First-principles data

PBE0 run on AlKMo2O8 (P-3m1) finished: calculated minimum vertical gap between the valence and conduction bands = 6.37 eV, volumetric mass density = 3.32 g/cc [measured: density = 3.4 g/cm³ (X-ray density)]
HSE06 hybrid DFT run on CsYBe4N4 (P4/nbm) finished: calculated minimum vertical gap between the valence and conduction bands = 2.54 eV
r2SCAN meta-GGA run on As2Na2Th (P-3m1) finished: calculated minimum vertical gap between the valence and conduction bands = 1.87 eV
HSE06 hybrid DFT run on F8PbSn (I-4) finished: calculated minimum vertical gap between the valence and conduction bands = 4.36 eV
HSE06 hybrid DFT run on BaCdO2 (Pnma) finished: calculated minimum vertical gap between the valence and conduction bands = 2.39 eV
HSE06 hybrid DFT run on N12OP6Zn4 (I-43m) finished: calculated minimum vertical gap between the valence and conduction bands = 4.70 eV
HSE06 hybrid DFT run on ferruccite (BF4Na) (Cmcm) finished: calculated minimum vertical gap between the valence and conduction bands = 10.84 eV
r2SCAN meta-GGA run on AsNbRu (F-43m) finished: calculated minimum vertical gap between the valence and conduction bands = 1.92 eV
HSE06 hybrid DFT run on O6PbSnTi2 (R3) finished: calculated minimum vertical gap between the valence and conduction bands = 2.94 eV
r2SCAN meta-GGA run on Cl2F8Ra5 (R3m) finished: calculated minimum vertical gap between the valence and conduction bands = 4.85 eV
r2SCAN+rVV10 run on Cl6ErNa3 (P-3c1) (remark: 4f levels left out) finished: calculated minimum vertical gap between the valence and conduction bands = 6.03 eV
HSE06 hybrid DFT run on O4PaY (I41/amd) finished: calculated minimum vertical gap between the valence and conduction bands = 4.75 eV
HSE06 hybrid DFT run on S2SrTl2Xe (P-3m1) finished: calculated minimum vertical gap between the valence and conduction bands = 2.52 eV
r2SCAN meta-GGA run on BaEuF4 (R-3m) finished: calculated minimum vertical gap between the valence and conduction bands = 0.39 eV
HSE06 hybrid DFT run on AcP3Zn3 (Pnma) finished: calculated minimum vertical gap between the valence and conduction bands = 0.82 eV
HSE06 hybrid DFT run on Re2TeSe3 (P-1) finished: calculated minimum vertical gap between the valence and conduction bands = 1.68 eV
r2SCAN+D4 run on ClNTh (P4/nmm) finished: calculated minimum vertical gap between the valence and conduction bands = 3.13 eV
r2SCAN meta-GGA run on BaNiO5Y2 (Immm) finished: calculated minimum vertical gap between the valence and conduction bands = 2.20 eV [measured: band gap = 2.3 eV (photoemission and inverse photoemission)]
HSE06 hybrid DFT run on c-In2O3 finished: calculated minimum vertical gap between the valence and conduction bands = 2.60 eV [measured: band gap = 2.6 eV]
HSE06+D3 run on Ba2C6Cs2Mg3O18 (R-3) finished: calculated minimum vertical gap between the valence and conduction bands = 5.51 eV, volumetric mass density = 3.93 g/cc, decomposition energy (negative if stable) = 25 meV atom⁻¹
HSE06 hybrid DFT run on CdCl4Na2 (Pbam) finished: calculated minimum vertical gap between the valence and conduction bands = 5.18 eV
r2SCAN meta-GGA run on FNa3S3Si (R3m) finished: calculated minimum vertical gap between the valence and conduction bands = 3.88 eV
HSE06 hybrid DFT run on Au2MgS2 (P41212) finished: calculated minimum vertical gap between the valence and conduction bands = 2.74 eV
HSE06 hybrid DFT run on GeO4Sn (P21/c) finished: calculated minimum vertical gap between the valence and conduction bands = 3.13 eV